Calculated properties

Formula; Symmetry; System; Functional; Remark; Result; experiment
orthorhombic ordered Ta₀.₂₅Nb₀.₇₅Mo; Pmmm; -0.8% uniaxial strain along [010]; HISS; -; "density of states within about 0.2 eV of the Fermi level 0.528 states/eV per atom; energy relative to the unstrained cell 0.613 meV/atom; uniaxial stress, positive in tension -0.747 GPa"; -
ZnTlF6; P-1; -; r²SCAN+D3(BJ)+SOC; -; density of states within about 0.2 eV of the Fermi level 0.588 states/eV per atom; -
tetragonal Ag₃CuAl₄; P4/mmm; -; MS-B86bl; -; density of states within about 0.2 eV of the Fermi level 0.349 states/eV per atom; -
trigonal Ge₃Si₂C; P3m1; +0.5% biaxial strain in the (10-10) plane; r²SCAN; -; "density of states within about 0.2 eV of the Fermi level 0.064 states/eV per atom; energy relative to the unstrained cell 0.617 meV/atom; mean in-plane stress, positive in tension 1.065 GPa"; -
rhombohedral Mn₂Hg₂STe₃; R3m; -; LDA; -; "density of states within about 0.2 eV of the Fermi level 0.315 states/eV per atom; spin polarisation near the Fermi level -32.55 %; largest spin moment on one atom 4.213 μB"; -
1T-vanadium diselenide; -; +2% uniaxial strain along [0001]; rVV10; -; "density of states within about 0.2 eV of the Fermi level 0.526 states/eV per atom; mean Fermi velocity 2.960 10⁵ m/s; spin polarisation near the Fermi level 2.08 %; largest spin moment on one atom 0.802 μB; energy relative to the unstrained cell 0.990 meV/atom; uniaxial stress, positive in tension 0.692 GPa"; -
orthorhombic Cu₃Zn; Pmm2; -; revTPSS; -; "density of states within about 0.2 eV of the Fermi level 0.260 states/eV per atom; mean Fermi velocity 9.937 10⁵ m/s"; -
trigonal GeSiC; P3m1; at 12 GPa; rMGGAC; -; density of states within about 0.2 eV of the Fermi level 0.164 states/eV per atom; -
orthorhombic TaWAu₈; Cmmm; -; vdW-DF-cx; -; density of states within about 0.2 eV of the Fermi level 0.444 states/eV per atom; -
tetragonal CuNiSb; P4/nmm; -; HSE06; -; density of states within about 0.2 eV of the Fermi level 0.412 states/eV per atom; -
cubic CaMgZnAl; F4̄3m; at 3 GPa; HSE06; -; "density of states within about 0.2 eV of the Fermi level 0.262 states/eV per atom; mean Fermi velocity 10.47 10⁵ m/s"; -
hexagonal Ta₄C₂PS; P6̄m2; -; HSE06; -; density of states within about 0.2 eV of the Fermi level 0.278 states/eV per atom; -
tetragonal Y₂ScGaN; P4/mmm; -; OFR2; -; density of states within about 0.2 eV of the Fermi level 0.434 states/eV per atom; -
tetragonal CoAl₄; I4/mmm; +1.12% shear strain between [110] and [001]; r²SCAN; -; "density of states within about 0.2 eV of the Fermi level 0.386 states/eV per atom; Drude plasma energy (mean over directions) 6.497 eV; resistivity times mean free path, ρλ (mean over directions) 9.877 10⁻¹⁶ Ω m²; energy relative to the unstrained cell 0.342 meV/atom; shear stress 0.701 GPa"; -
tetragonal NbFePt₂; P4/mmm; on the lattice of NbZnPt2; GGA-PBEsol; -; "density of states within about 0.2 eV of the Fermi level 0.832 states/eV per atom; mean Fermi velocity 2.141 10⁵ m/s; spin polarisation near the Fermi level -66.09 %; largest spin moment on one atom 1.776 μB"; -
orthorhombic BaZnGa; Imm2; -; HSE03+SOC; -; density of states within about 0.2 eV of the Fermi level 0.431 states/eV per atom; -
orthorhombic Y₂ZnAl; Amm2; -; HSE06; -; "density of states within about 0.2 eV of the Fermi level 0.596 states/eV per atom; mean Fermi velocity 3.586 10⁵ m/s"; -
rhombohedral VWO₂; R3̄m; -; HSE06; -; "density of states within about 0.2 eV of the Fermi level 0.392 states/eV per atom; mean Fermi velocity 4.787 10⁵ m/s"; -
orthorhombic MgIr₃; Imm2; at 3 GPa; r²SCAN; -; "density of states within about 0.2 eV of the Fermi level 0.436 states/eV per atom; mean Fermi velocity 5.918 10⁵ m/s"; -
cubic TiNi₂Si; Fm3̄m; -; optB88-vdW; -; "density of states within about 0.2 eV of the Fermi level 0.632 states/eV per atom; mean Fermi velocity 3.042 10⁵ m/s"; -
trigonal MgYIr₂Ge₂; P3̄m1; -; LDA+SOC; -; density of states within about 0.2 eV of the Fermi level 0.444 states/eV per atom; -
monoclinic NiGe₃Se₂Te₂; Cm; on the lattice of SnGe3Se2Te2; GGA-PBEsol; -; density of states within about 0.2 eV of the Fermi level 0.651 states/eV per atom; -
Ta3AlC; Cmcm; -; GGA-PBEsol; -; "density of states within about 0.2 eV of the Fermi level 0.370 states/eV per atom; shear modulus (Hill average) 103.3 GPa; Young's modulus (Hill average) 267.5 GPa; Poisson's ratio (Hill average) 0.295; longitudinal speed of sound in a polycrystal 5.179 km/s; transverse speed of sound in a polycrystal 2.793 km/s"; -
CaScLi2Ga2; P-3m1; on the lattice of CaScCu2Ga2; LDA; -; density of states within about 0.2 eV of the Fermi level 0.615 states/eV per atom; -
YCuGe; P63mc; on the lattice of YAuGe; BEEF-vdW; -; density of states within about 0.2 eV of the Fermi level 0.174 states/eV per atom; -
tetragonal HfCo₂Ag; P4/mmm; on the lattice of HfCo2Cu; GGA-PBEsol; -; "density of states within about 0.2 eV of the Fermi level 0.759 states/eV per atom; mean Fermi velocity 2.308 10⁵ m/s; spin polarisation near the Fermi level -73.42 %; largest spin moment on one atom 0.447 μB"; -
cubic CdYAuGa; F4̄3m; -; rSCAN; doubtful; "density of states within about 0.2 eV of the Fermi level 0.336 states/eV per atom; mean Fermi velocity 8.603 10⁵ m/s"; -
α-cobalt; P6₃/mmc; -; PBEsol+SOC; -; "density of states within about 0.2 eV of the Fermi level 0.864 states/eV per atom; largest spin moment on one atom 1.582 μB; largest orbital moment on one atom, in size 0.071 μB"; ordered moment = 1.71 μB (powder, for Co)
Nb2B; R3m; -; SCAN; -; density of states within about 0.2 eV of the Fermi level 0.708 states/eV per atom; -
tetragonal SrLi₂PtPb; I4mm; -; LDA; -; density of states within about 0.2 eV of the Fermi level 0.416 states/eV per atom; -
tetragonal Ti₂NbMg; P4/mmm; -; GGA-PBEsol; -; "density of states within about 0.2 eV of the Fermi level 1.275 states/eV per atom; mean Fermi velocity 2.595 10⁵ m/s; shear modulus (Hill average) 32.28 GPa; Young's modulus (Hill average) 85.86 GPa; elastic constant C11 130.0 GPa; elastic constant C12 101.8 GPa"; -
ZrMoSi2; Pmm2; -; GGA-PBEsol; -; "density of states within about 0.2 eV of the Fermi level 0.457 states/eV per atom; mean Fermi velocity 5.359 10⁵ m/s; shear modulus (Hill average) 63.73 GPa; Young's modulus (Hill average) 168.7 GPa; Drude plasma energy (mean over directions) 4.995 eV; resistivity times mean free path, ρλ (mean over directions) 12.26 10⁻¹⁶ Ω m²"; -